DFT results

sulvanite-type Cu3TaSe4, under uniaxial strain of -1.5% in the [111] direction; HSE06; calculated bandgap 2.53 eV [expt.: unstrained Cu3TaSe4 (P-43m): band gap = 2.35 eV]
YSc4GaN6 [Cm, monoclinic], +1% biaxial strain parallel to (100), zero out-of-plane strain; r2SCAN; calculated bandgap 0.88 eV
Nb3VO8 [Cmmm, orthorhombic], under uniaxial strain of -3% in the [010] direction; HSE06 (remark: not the ground state); calculated bandgap 0.00 eV
BaSrHfGeO6 [F-43m, cubic]; r2SCAN; calculated bandgap 4.93 eV
ZrS2 [P-3m1, trigonal], -2.25% biaxial strain parallel to (0001), zero out-of-plane strain; HSE06@PBE; calculated bandgap 1.34 eV [expt.: unstrained ZrS2 (P-3m1): band gap = 1.7 eV]
SnGe2SeTe2 [P3m1, trigonal]; PBEsol; calculated bandgap 0.28 eV
PtPdSi2 [Pmn21, orthorhombic], under uniaxial strain of -3% in the [010] direction; PBEsol; calculated bandgap 0.00 eV
Mo4S7Se [P3m1], at 1 GPa; HSE06@PBE; calculated bandgap 1.02 eV
BaPbZr2O6 [P4/mmm, tetragonal]; HSE06@PBE; calculated bandgap 4.85 eV
vacancy-ordered double perovskite Cs2PtCl6; HSE03; calculated bandgap 3.16 eV [expt.: optical gap = 2.16 eV (powder)]
α-PbF2 [Pnma], +3.6% biaxial strain in the (001) plane, other dimensions held; GLLB-SC; calculated bandgap 7.20 eV [expt.: unstrained PbF2 (cubic, Fm-3m): band gap = 5.0 eV]
W4Se3Te5 [Pm, monoclinic], +1.5% biaxial strain parallel to (001), zero out-of-plane strain; optB88-vdW; calculated bandgap 0.00 eV
B2NSb [P3m1, trigonal], biaxially strained by +1% in the (0001) plane; r2SCAN; calculated bandgap 0.00 eV
Ga2AlN3 [P3m1, trigonal], under uniaxial strain of +1.5% in the [11-20] direction; B3LYP; calculated bandgap 4.18 eV [expt.: Ga2AlN3 (alloy, P63mc): band gap = 4.09 eV (film, photoluminescence peak)]
Cs2CuInI6 [Fm-3m, cubic]; HSE06+D4; calculated bandgap 0.00 eV
MnFeCo6 [P4/mmm, tetragonal]; optB86b-vdW; calculated bandgap 0.00 eV
Mo2RuCoSi2 [Pmmm, orthorhombic], biaxially strained by +2.4% in the (001) plane; BLYP; calculated bandgap 0.00 eV
R8 Si, +2% biaxial strain parallel to (0001), zero out-of-plane strain; HSE03; calculated bandgap 0.28 eV [expt.: unstrained Si (phase not stated): band gap = 1.17 eV (minimum gap)]
CdI2-type HfS2, biaxially strained by -1% in the (0001) plane; HSE06@PBE; calculated bandgap 1.65 eV [expt.: unstrained HfS2 (1T octahedral layered, P-3m1): band gap = 1.96 eV]
YAlO3 [R-3]; mBJ; calculated bandgap 6.35 eV
Nb2CP [P63/mmc]; SCAN; calculated bandgap 0.00 eV
GdIr3 [Pm-3m, cubic]; LDA; calculated bandgap 0.00 eV
MgZnO2 [Cm, monoclinic], Cm site ordering; HSE06; calculated bandgap 3.55 eV [expt.: MgZnO2 (alloy, P63mc): band gap = 4.5 eV (film)]
TlInP2 [R3m]; PBE; calculated bandgap 0.00 eV